{"formula": "HfN", "sg": "P63/mmc", "xc": "GGA-PBE", "V/N [Å³ per atom]": 12, "measured": "HfN (Fm-3m): volume = 11.53 Å³/atom (diffraction)"}
{"formula": "CsOs2O6", "sg": "I41/amd", "xc": "GGA-PBEsol", "cell length a [Å]": 7.194, "c-axis lattice parameter [Å]": 10.17}
{"formula": "C40 NbSi2", "sg": "P6422", "case": "(0001) face, 11.0 Å thick", "xc": "GGA-PBE", "remark": "doubtful: it includes the strain energy of another functional's geometry", "surface energy γ [J/m^2]": 2.3}
{"formula": "RuNiSi2", "sg": "P21", "case": "(100) surface, 4.6 Å film", "xc": "GGA-PBEsol", "WF [eV]": 4.5}
{"formula": "WMoSi4", "case": "film with its surfaces parallel to the (100) planes, t_film ≈ 8 Å, surface ∥ parent {001}_tet, Al replacing the outermost Si", "xc": "RPBE", "DOS near EF (about ±0.2 eV) [states/eV per atom]": 0.768}
{"formula": "CsFeSe2", "sg": "Immm", "xc": "LDA", "DOS near EF (about ±0.4 eV) [states/eV per atom]": 0.668, "largest atomic spin magnetic moment [μ_B]": 2.366}
{"formula": "ZrTiNbN3", "sg": "Imm2", "xc": "GGA-PBE", "V/N [Å³ per atom]": 11}
{"formula": "PtSTe", "sg": "P-3m1", "case": "substitutional Bi on the Te site (Bi_Te), 1 out of 8", "xc": "RPBE", "DOS near EF (about ±0.4 eV) [states/eV per atom]": 0.433}
{"formula": "CdO", "sg": "Fm-3m", "case": "(001) surface, 18.8 Å film", "xc": "r²SCAN+rVV10", "EA [eV]": 4.8}
{"formula": "NaAgSc2Te4", "sg": "P4/mmm", "case": "substitutional Br on the Te site (Br_Te) (next to 2 Ag and 4 Sc), 1 out of 16", "xc": "GGA-PBE", "DOS near EF (about ±0.4 eV) [states/eV per atom]": 0.304}
{"formula": "ZnO", "sg": "F-43m", "case": "neutral O interstitial, 32-atom cell", "xc": "LDA", "calculated widest band gap in the vicinity of the Fermi level [eV]": 0.578, "calculated energy separation between the highest filled and lowest empty states [eV]": 0.578, "measured": "undoped ZnO (zinc blende, F-43m): band gap = 3.27 eV"}
{"formula": "MnCoAl2", "case": "(110) film, about 8 Å thick, with Ga for the outermost Al", "xc": "GGA-PBEsol", "net magnetic moment μ [Bohr magnetons per atom]": 0.7}
{"formula": "ThO2", "sg": "I4/mmm", "case": "F substituting for O, under -2% of biaxial strain in the (001) plane, 1 in 16", "xc": "GGA-PBEsol", "total magnetic moment per cell [μ_B]": 1, "largest atomic spin magnetic moment [μ_B]": 0.039}
{"formula": "Mo3ReS8", "sg": "Pmm2", "case": "substitutional Bi on the Mo site (Bi_Mo) (site 1 of 3), 1 out of 6", "xc": "r²SCAN+rVV10", "substitutional energy [eV]": 6.0}
{"formula": "WTiO4", "sg": "Cm", "xc": "r²SCAN", "heat of formation [eV per atom]": -2.6}
{"formula": "Pt10Tl2AsP", "sg": "Pmmm", "xc": "GGA-PBEsol", "cell length a [Å]": 3.988, "unit-cell edge length b [Å]": 7.111, "c-axis lattice parameter [Å]": 7.977, "volumetric mass density [g/cm3]": 18.10, "average nearest-neighbor distance [Å]": 2.551, "mean separation ⟨d⟩ between thallium and its 12 closest neighbors [Å]": 2.876}
{"formula": "SiSn", "sg": "Ama2", "case": "neutral H at an interstitial site (H_i), simulation box of 48 atoms", "xc": "r²SCAN", "DOS near EF (about ±0.4 eV) [states/eV per atom]": 0.332}
{"formula": "AlB2-type VB2", "sg": "P6/mmm", "case": "substitutional Ti on the vanadium site (Ti_V), 1 out of 8", "xc": "r²SCAN+rVV10", "substitutional energy [eV]": -1.0}
{"formula": "SrRh2Ge2", "sg": "I4/mmm", "xc": "GGA-PBE", "DOS near EF (about ±0.2 eV) [states/eV per atom]": 0.324}
{"formula": "Au2O3", "sg": "Fdd2", "case": "(010) face, 6.4 Å thick", "xc": "HSE06@PBE", "E_vac − E_VBM [eV]": 7.4}
{"formula": "Sc3InN4", "sg": "Cmmm", "xc": "GGA-PBE", "calculated widest band gap in the vicinity of the Fermi level [eV]": 0.727, "calculated energy separation between the highest filled and lowest empty states [eV]": 0.727}
{"formula": "BiBr3", "sg": "P-31m", "case": "substitutional Te on the Br site (Te_Br), 8.33% Te doping", "xc": "PBE0@PBE", "remark": "doubtful", "calculated widest band gap in the vicinity of the Fermi level [eV]": 2.034}
{"formula": "SnGe", "case": "film with its surfaces parallel to the (100) planes, ca. 11 Å thick, outermost tin exchanged for lead", "xc": "GGA-PBE", "WF [eV]": 3.8}
{"formula": "Ga3AsSb2", "sg": "Imm2", "case": "(010) face, 6.3 Å thick", "xc": "GGA-PBE", "E_vac − E_VBM [eV]": 4.8}